compound; symmetry; theory; remark; result; experimental value
Mn₂CrRb₃P₃; Cmme; r2SCAN; -; "largest atomic moment 3.89 μB; magnetisation 0.00 T; size of the spin polarisation at Fermi level 0.0 %; lead of parallel spins over the best other order -321 meV per magnetic atom"; -
Li3RuO4; P2/c; r2SCAN; -; "largest atomic moment 1.44 μB; magnetisation 0.00 T; lead of parallel spins over the best other order -28 meV per magnetic atom"; -
LiCoF4; P21212; r2SCAN+U; -; "largest atomic moment 3.12 μB; magnetisation 0.00 T; lead of parallel spins over the best other order -48 meV per magnetic atom"; LiCoF4 (P21/c): ordered moment = 3.62 μB (for Co, 2 K, neutron powder diffraction)
Mn ferrite (MnFe₂O₄); R3m; r2SCAN; -; "largest atomic moment 3.83 μB; magnetisation 0.75 T; size of the spin polarisation at Fermi level 8 %; lead of parallel spins over the best other order -248 meV per magnetic atom"; "MnFe2O4 (Fd-3m): saturation magnetisation = 0.5 T (298 K); MnFe2O4 (spinel, Fd-3m): ordered moment = 4.6 μB (for Mn, 4.2 K, tetrahedral A-site average, about 81% Mn, rest Fe, neutron diffraction)"
LiMn2Sb2; P-3m1; r2SCAN; -; "largest atomic moment 4.07 μB; magnetisation 0.00 T; size of the spin polarisation at Fermi level 0.0 %; lead of parallel spins over the best other order -56 meV per magnetic atom"; -
Bi₂Ti₆N; P3̄m1; r2SCAN; the magnetic order is undecided; "largest atomic moment 0.20 μB; magnetisation 0.00 T; size of the spin polarisation at Fermi level 0.0 %; lead of parallel spins over the best other order 0.0 meV per magnetic atom"; -
FeMnKF₇; C2/c; r2SCAN+U; -; "largest atomic moment 3.99 μB; magnetisation 0.00 T; lead of parallel spins over the best other order -24.4 meV per magnetic atom"; -
WVCl₆; P2/m; r2SCAN+U+rVV10; -; "largest atomic moment 1.88 μB; magnetisation 0.00 T; lead of parallel spins over the best other order -5 meV per magnetic atom"; -
Li4TiV3O8; C2/m; r2SCAN+U; -; "largest atomic moment 1.84 μB; magnetisation 0.00 T; lead of parallel spins over the best other order -46 meV per magnetic atom"; -
WMnNiO₆; P4₂nm; r2SCAN+U; -; "largest atomic moment 2.59 μB; magnetisation 0.00 T; lead of parallel spins over the best other order -20.4 meV per magnetic atom"; -
Al₈Co₄Mn; I4/mmm; r2SCAN; -; "largest atomic moment 3.89 μB; magnetisation 0.37 T; size of the spin polarisation at Fermi level 24 %; lead of parallel spins over the best other order 67 meV per magnetic atom"; -
calcium ferrite (CaFe₂O₄); I4̄; PBE; -; "largest atomic moment 3.23 μB; magnetisation 0.00 T; lead of parallel spins over the best other order -628 meV per magnetic atom"; CaFe2O4 (Pnma): ordered moment = 4 μB (for Fe, 4.2 K)
VTlCl₃; P6₃/mmc; r2SCAN+rVV10; -; "largest atomic moment 2.35 μB; magnetisation 0.00 T; lead of parallel spins over the best other order -172 meV per magnetic atom"; -
NaFeS2; I222; r2SCAN; -; "largest atomic moment 3.34 μB; magnetisation 0.00 T; lead of parallel spins over the best other order -600 meV per magnetic atom"; -
Ru₂Er₇Po₂; Imm2; r2SCAN; "4f moments left out; the magnetic order is undecided"; "largest atomic moment 0.27 μB; magnetisation 0.06 T; size of the spin polarisation at Fermi level 5 %"; -
ZnZr₅Mg₄; P4mm; r2SCAN; -; "largest atomic moment 0.07 μB; magnetisation 0.01 T; size of the spin polarisation at Fermi level 0.0 %; lead of parallel spins over the best other order 1 meV per magnetic atom"; -
MnUPO; P4/nmm; r2SCAN+rVV10; -; "largest atomic moment 3.21 μB; magnetisation 0.00 T; size of the spin polarisation at Fermi level 0.0 %; lead of parallel spins over the best other order -156 meV per magnetic atom"; -
FeAuF6; I4/m; r2SCAN+U; -; "largest atomic moment 3.96 μB; magnetisation 0.29 T; lead of parallel spins over the best other order 87 meV per magnetic atom"; -
InSc₃; Pmmn; r2SCAN; -; "largest atomic moment 0.45 μB; magnetisation 0.24 T; size of the spin polarisation at Fermi level 18 %; lead of parallel spins over the best other order 12 meV per magnetic atom"; InSc3 (P63/mmc): ordered moment = 0.051 μB (for Sc, magnetisation), saturation moment per atom = 0.0413 μB
Li2V2O5; C2/m; r2SCAN; the magnetic order is undecided; "largest atomic moment 1.12 μB; magnetisation 0.27 T; size of the spin polarisation at Fermi level 100 %; lead of parallel spins over the best other order 0.0 meV per magnetic atom"; -
thortveitite-type manganese(II) pyrophosphate; -; r2SCAN; -; "largest atomic moment 4.22 μB; magnetisation 0.00 T; lead of parallel spins over the best other order -5 meV per magnetic atom"; -
Pb2CrOsO6; R-3; r2SCAN; -; "largest atomic moment 2.27 μB; magnetisation 0.00 T; lead of parallel spins over the best other order -218 meV per magnetic atom"; -
AlPdTi; P6̄2m; r2SCAN; -; "largest atomic moment 0.57 μB; magnetisation 0.05 T; size of the spin polarisation at Fermi level 38 %; lead of parallel spins over the best other order -8.7 meV per magnetic atom"; -
Co2Cr2O7; C2/m; r2SCAN+U; -; "largest atomic moment 2.54 μB; magnetisation 0.00 T; lead of parallel spins over the best other order -21 meV per magnetic atom"; -
UPS; P4/nmm; PBE; -; "largest atomic moment 1.84 μB; magnetisation 0.44 T; size of the spin polarisation at Fermi level 82 %; lead of parallel spins over the best other order 4 meV per magnetic atom"; ordered moment = 1.6 μB (ZrSiS type, for U), saturation moment per atom = 0.3433 μB (single crystal, 20 K, vibrating-sample magnetometry)
CoH; Fm-3m; PBE; -; "largest atomic moment 1.20 μB; magnetisation 1.11 T; size of the spin polarisation at Fermi level 57 %; lead of parallel spins over the best other order 71 meV per magnetic atom"; ordered moment = 1.3 μB (powder, for Co)
Ta₂Ni₅S₁₀; P2/m; PBE; -; "largest atomic moment 0.56 μB; magnetisation 0.00 T; size of the spin polarisation at Fermi level 0.0 %; lead of parallel spins over the best other order -9 meV per magnetic atom"; -
O3-NaTiO2; R-3m; r2SCAN+U; -; "largest atomic moment 0.68 μB; magnetisation 0.00 T; lead of parallel spins over the best other order -18 meV per magnetic atom"; -
GaMnSr₂O₅; Ima2; r2SCAN+U; -; "largest atomic moment 3.26 μB; magnetisation 0.00 T; lead of parallel spins over the best other order -26.3 meV per magnetic atom"; ordered moment = 3.16 μB (for Mn, neutron powder diffraction)
Cr₂LaSiN; Cmcm; r2SCAN; -; "largest atomic moment 2.23 μB; magnetisation 0.00 T; size of the spin polarisation at Fermi level 0.0 %; lead of parallel spins over the best other order -249.6 meV per magnetic atom"; -
Rh₃Cu₅O₈; R3̄m; r2SCAN; the magnetic order is undecided; "largest atomic moment 0.83 μB; magnetisation 0.13 T; size of the spin polarisation at Fermi level 69 %; lead of parallel spins over the best other order -7 meV per magnetic atom"; -
MnZnPN₃; Cc; r2SCAN+rVV10; -; "largest atomic moment 3.85 μB; magnetisation 0.00 T; lead of parallel spins over the best other order -141.6 meV per magnetic atom"; -